First-principles data

DFT-PBE gives Si2GeSn (Pmm2) an atomic volume of 25 A^3/atom. PET-OMAD-S (machine-learned potential) gives Y₃Si₆N₁₁ (No. 100) (P = 4.5 GPa) an atomic volume of 11 A^3/atom. PW91 gives NbFePb₂O₆ (No. 225) (P = 5 GPa) a density of states N(E) averaged over approximately E_F ± 0.2 eV of 0.254 states/eV per atom, a spin polarization P close to the Fermi level of 7.92 % and a largest on-site spin moment of 3.679 μB. Experiment gives PbFe0.5Nb0.5O3 (alloy, rhombohedral perovskite, R3) at ambient pressure an ordered moment of 2.55 μB (polycrystal, for Fe, 4.2 K, neutron diffraction). RPBE gives TaNb2AsO10 (Pm) (at 2.5 GPa) an atomic volume of 15 A^3/atom. DFT-r2SCAN gives YIn2AlN4 (I4/mmm) (at 8 GPa) an atomic volume of 12 A^3/atom. DFT-PBE predicts that GaBP2 (R3m) (+2% biaxial strain in the (0001) plane, other dimensions held) has a lowest optical phonon frequency at Γ (imaginary shown as negative) of 130.6 cm-1. BLYP gives SiO2 (Fddd) an atomic volume of 14 A^3/atom. In experiments on SiO2 (P3221), the volume is 12.56 Å³/atom (diffraction). RPBE predicts that TiIr3O8 (Cmmm) has a theoretical VBM–CBM gap of 0.0 eV. MACE-MPA-0+D3(BJ) (machine-learned potential) gives hexagonal GaInO₃ (No. 194) (-1.5% uniaxial deformation along [0001]) an atomic volume of 12 A^3/atom. In the lab, unstrained GaInO3 (P63/mmc) shows a volume of 11.42 Å³/atom (diffraction). MACE-MPA-0 (machine-learned potential) predicts that Ge₂Sb₂Se₂Te₃ (No. 8) (-2.4% (001) biaxial strain) has a strain energy per atom of 7.227 meV per atom and an average in-plane stress (σ_xx + σ_yy)/2 (tensile > 0) of -1.653 GPa. GFN1-xTB (tight binding) gives Ti4AlN3 (P63/mmc) (-1.5% uniaxial strain along [0001]) an atomic volume of 10 A^3/atom. When unstrained Ti4AlN3 (P63/mmc) is measured, the volume is 11.33 Å³/atom (diffraction). PET-OMat-S (machine-learned potential) predicts that Ni₃Pd₂Fe₄Mn (No. 99) (+2.25% uniaxial deformation along [100]) has a strain energy per atom of 3.677 meV per atom and a uniaxial stress (+ tensile, − compressive) of 3.333 GPa.